Formula & Symmetry & System & Theory & Remark & Result & experiment \\
\hline
chalcopyrite ZnSiP$_2$ & I-42d, tetragonal & +1% biaxial strain in the (100) plane & HSE06 & - & theoretical energy band gap 2.07 eV & ZnSiP2 (chalcopyrite, I-42d): band gap 2.1 eV (earlier experiments on single crystals) \\
Rh$_2$SrB$_2$N & I4/mmm, tetragonal & at 5 GPa & HSE06 & without LO-TO splitting & ω$_{max}$(Γ) 1220 1/cm & - \\
YHBrI & R3m, rhombohedral & - & LDA & - & C$_{13}$ 10.45 GPa; C$_{33}$ 40.15 GPa; C$_{44}$ 9.58 GPa; polycrystalline Poisson's ratio ν (Hill average) 0.241 & - \\
TiZrW2Si2 & I4mm & - & PBEsol & - & lowest optical-branch frequency at the BZ center (negative for an imaginary mode) 136.4 1/cm & - \\
CdP$_2$ & I4$_1$22, tetragonal & - & PBEsol & - & Γ-point frequency of the computational cell's topmost phonon branch 445.4 1/cm & - \\
Ru$_3$ScC & Pm-3m, cubic & - & PBEsol & - & lowest optical-branch frequency at the BZ center (negative for an imaginary mode) 126.7 1/cm; electron-phonon mass enhancement parameter λ 0.271; electronic mean free path at T = 300 K 8.704 nm & - \\
Bi$_5$In$_2$Ga$_3$ & I-4m2, tetragonal & - & r2SCAN-L & - & density of electronic states g(E) within roughly 0.2 eV on either side of the Fermi level 0.097 states/eV per atom & - \\
MoMg$_3$P$_4$ & Pmn2$_1$, orthorhombic & - & PET-OMAD-S (machine-learned potential) & - & cell volume per atom 23.5 Å3/atom & - \\
AgCu2Br4 & I-4 & - & HSE06 & - & theoretical energy band gap 0.00 eV & - \\
Bi$_3$AuNi & P2$_1$/m, monoclinic & +4.5% shear strain between [010] and [001] & PBEsol & without LO-TO splitting & ω$_{max}$(Γ) 213 1/cm & - \\
Sc$_2$GeO & P6$_3$/mmc, hexagonal & - & HSE06 & without LO-TO splitting & ω$_{max}$(Γ) 411 1/cm & - \\
GeSiC & Imm2, orthorhombic & +3% uniaxial strain along [100] & HSE06 & doubtful & theoretical minimum direct energy gap 0.428 eV & - \\